Calculated properties

Ni3Zn3Pb2 (space group Pmm2)
functional: LDA
remark: doubtful: it includes the strain energy of another functional's geometry
formation energy: 0.11 eV/atom

zinc-blende SiGe, +3.6% biaxial strain in the (110) plane
functional: PBE
frequency of the lowest Γ-point optical mode (negative values denote imaginary frequencies): 365.7 cm^-1

2H-SnS2, -3.6% biaxial strain in the (0001) plane, other dimensions held
functional: GW (G0W0@PBE)
calculated smallest valence-to-conduction band gap at the same k-point: 2.746 eV
experimental value: unstrained SnS2 (CdI2 type (C6), P-3m1): smallest direct gap = 2.88 eV (direct transition, optical absorption)

tetragonal MoO2, at 5 GPa, started as Pnnm
functional: PBE
N(E) within ~0.2 eV of EF: 0.322 states/eV per atom
spin polarization P close to the Fermi level: 58.60 %
maximum spin magnetic moment on a single atom: 1.121 Bohr magnetons
enthalpy relative to the rutile phase: 0.000 meV per atom

Ga2PAs (space group P3m1)
functional: PET-OMat-S+D3(BJ) (machine-learned potential)
c44: 35.04 GPa
Poisson's ratio νH in the Hill approximation: 0.253
estimated Vickers hardness (empirical correlation): 6.502 GPa
longitudinal wave velocity of the polycrystalline aggregate: 5.244 km/s
transverse sound velocity vt of the polycrystalline aggregate: 3.017 km/s
Debye temperature from elastic constants: 358.6 K

NbN (space group Fm-3m), at 4.5 GPa
functional: r2SCAN
N(E) within ~0.2 eV of EF: 0.491 states/eV per atom

ZrCl4 (space group P2/c), -1.5% uniaxial strain along [010]
functional: r2SCAN
remark: doubtful
CBM effective mass: 3.10 m₀

Zn3Se2Te (space group P63mc)
functional: PBEsol
hole effective mass (harmonic mean over directions): 0.228 m₀

BiSb3Te6 (space group R3m), +4.5% biaxial strain in the (010) plane, other dimensions held
functional: PBE+D3(BJ)
average distance from each atom to its closest neighbor: 3.074 angstrom
d_min(Bi–first shell): 3.079 angstrom
first-shell Bi bond distance (max.): 3.295 angstrom

WMoGe2Si2 (space group P4mm)
functional: PBE
N(E) within ~0.2 eV of EF: 0.159 states/eV per atom

GeBi2Te4, ultrathin sheet
functional: PBEsol
remark: without LO-TO splitting
ω_max(Γ): 156 cm^-1

BaHfInSi2 (space group Cmmm), at 1.5 GPa
functional: PET-MAD-S 1.6 (machine-learned potential)
cell volume per atom: 23.5 A^3/atom

WMo3Te8 (space group P-6m2)
functional: optB88-vdW
formation energy: -0.12 eV/atom

LaMnZn2 (space group P4/mmm)
functional: r2SCAN
magnetic moment per atom: 0.92 μB per atom

Sb2STe2 (space group R3m)
functional: PBE+D3
CBM effective mass: 0.52 m₀

1T-TiBr2, on the lattice of TiTe2
functional: LDA
N(E) within ~0.2 eV of EF: 1.056 states/eV per atom
Fermi velocity averaged over the Fermi surface: 2.466 10⁵ m/s

PbGePAs (space group R3m)
functional: GLLB-SC
calculated band gap: 0.79 eV

PtInAl (space group F-43m)
functional: PET-OMat-S (machine-learned potential)
frequency of the lowest Γ-point optical mode (negative values denote imaginary frequencies): 154.4 cm^-1

WMoS2Te2 (space group P3m1), +1.5% biaxial strain in the (0001) plane
functional: SevenNet-0+D3(BJ) (machine-learned potential)
elastic strain energy: 4.945 meV per atom
half-trace of the in-plane stress tensor (compression negative): 2.531 GPa

SrAg2Si2 (space group I4/mmm)
functional: PBE+D3
cell volume per atom: 19.9 A^3/atom
experimental value: volume = 20.11 Å³/atom (diffraction)

CaTi2SnO6 (space group P4/mmm), on the lattice of PbTi2SnO6
functional: PBEsol
remark: without LO-TO splitting
ω_max(Γ): 777 cm^-1

Li2CdSn (space group Fm-3m)
functional: revPBE
frequency of the lowest Γ-point optical mode (negative values denote imaginary frequencies): 72.98 cm^-1

WS2, ultrathin sheet, +3.2% uniaxial strain in its plane, at right angles to a shortest lattice vector, other dimensions held
functional: Stillinger-Weber (force field)
frequency of the lowest Γ-point optical mode (negative values denote imaginary frequencies): 274.7 cm^-1

HfTi3N2 (space group Amm2), +1% uniaxial strain along [010]
functional: PET-MAD-S 1.6 (machine-learned potential)
cell volume per atom: 13.1 A^3/atom